According to BEEF-vdW, TiBe12 (I4/mmm) has a ΔE_f of -0.14 eV/atom. According to HSE06, Ca10Ge16B6O51 (#32) has a ΔE_f of -2.31 eV/atom. At the vdW-DF3-opt2 level, ZnS2 (Pa-3) shows an atomic volume of 17.5 Å3/atom. At the LAK level, fcc Pt shows a second-order elastic constant C33 of 285 GPa, a second-order elastic constant C44 of 82.8 GPa and a second-order elastic constant C66 of 82.8 GPa. Experiment gives it a C44 of 76.5 GPa (fcc). At the LAK level, H-phase Ti2AlN shows an atomic volume of 13.3 Å3/atom. According to r²SCAN, wittichenite BiCu3S3 has an atomic volume of 19.2 Å3/atom. In experiments on it, the volume is 19.26 Å³/atom (diffraction). At the r²SCAN0 level, Mg3Cd (P63/mmc) shows an atomic volume of 21.4 Å3/atom. At the BEEF-vdW, with its ensemble's spread level, strontiofluorite (SrF2) shows a ΔE_f of -4.11 eV/atom. Measurements on it find a formation enthalpy of -1217.1 kJ/mol (cubic, 298 K). At the r²SCAN0 level, Heusler Ni2NbGa (#225) shows a ΔE_f of -0.33 eV/atom. According to PBEsol, SrIn2As2 (#194) has a unit cell dimension a of 4.227 Å and a unit-cell edge length c of 17.991 Å. Experiment gives it a = 4.222, c = 18.11 Å (hexagonal EuIn2P2 type, single crystal, 200 K, single-crystal X-ray diffraction). According to r²SCAN, SnP2S6 (R3) has a ΔE_f of -0.36 eV/atom. At the PET-OMat (a learned potential that was trained on PBE), at its own relaxed structure and not DFT's level, orthorhombic CaCl2 (#58) shows an atomic volume of 29.1 Å3/atom. In the lab, it shows a volume of 28.09 Å³/atom (diffraction).